crystal & symmetry & case & measured & theory & result \\
\hline
wurtzite ZnO & P63mc & +3.6% shear strain between [1-100] and [11-20] & - & DFT (r2SCAN) & avg. NN distance rNN 1.975 Å; shortest Zn nearest-neighbour distance 1.975 Å; distance from zinc to the furthest atom in its first coordination sphere 1.980 Å \\
intermetallic TaPt & P4/nmm & (100) in-plane biaxial strain of +1.5% & - & MS-B86bl & D(E) averaged from about 0.2 eV below to about 0.2 eV above EF 0.446 states/eV per atom; average electron speed at the Fermi level 5.808 10⁵ m/s; elastic strain energy 5.602 meV atom⁻¹; average in-plane stress (tensile positive) 3.424 GPa \\
scandium gold germanide (ScAuGe) & F-43m & - & ScAuGe (P63mc): volume = 18.34 Å³/atom (diffraction) & DFT-LDA & cell volume per atom 19.4 Å³ per atom \\
LuH2Se2Cl & P21/m & - & - & DFT (PBEsol) & calculated Eg 1.44 eV \\
ordered ScTaSn0.75Ge0.25 & I4mm & - & - & vdW-DF3-opt1 & cell volume per atom 20.3 Å³ per atom \\
CdGaAlSSe3 & P1 & +2% biaxial strain in the (001) plane & - & hybrid DFT (HSE06) & calculated Eg 2.83 eV \\
intermetallic CaZr2Pt2 & I4/mmm & - & - & DFT (r2SCAN) & product of resistivity and electron mean free path along the c direction 14.34 10⁻¹⁶ Ω m² \\
Zn3Mg3SeTe5 & P3m1 & - & - & DFT (PBEsol) & formation enthalpy -0.62 eV atom⁻¹ \\